NdBiO4 in C2/c | r²SCAN | atomic volume 14 Å^3/atom
AlB2-type CaB2 | PBEsol with the coupling to phonons | Sommerfeld coefficient 4.07 mJ/(mol K²)
HfPbO3 in P4mm | HSE | computed direct band gap 3.73 eV | theoretical density 10.06 g/cc | energy relative to the most stable decomposition products 45 meV/atom [expt.: HfPbO3 (perovskite, Pbam): band gap 3.4 eV (optical measurement)]
CsWO4H in P2_1/c | GGA-PBEsol | enthalpy of formation -2.0 eV per atom
TiSe3 in Pmmn, temperature: 600, doping: 21 | scattering in proportion to the density of states in r2SCAN with spin-orbit coupling | Seebeck coefficient at 600 K and an electron concentration of 10²¹ cm⁻³ with a scattering rate proportional to the density of states -89 μV/K | S (p-type, 10²¹ cm⁻³, 600 K, 1/τ ∝ DOS) 41 μV/K
Mo2Tl2O7 in P-1 | r2SCAN+rVV10 | theoretical density 6.60 g/cc | energy relative to the most stable decomposition products -3 meV/atom | cohesive energy Ec 5.19 eV per atom
KCs2Sb in P6_3/mmc | HSE | computed direct band gap 0.98 eV
NiZnSb in F-43m | r²SCAN | enthalpy of formation -0.2 eV per atom